When a (001)-oriented surface of TiGe2O6 in C2 (film 11.7 angstroms in thickness) is calculated with optB88-vdW, the calculated smallest direct gap is 3.523 eV.

We ran GLLB-SC on WMoSe4 in Pmmn and found that its calculated smallest direct gap is 1.640 eV. As measured, WMoSe4 (alloy, P63/mmc) has a smallest direct gap of 1.56 eV (optical absorption at room temperature).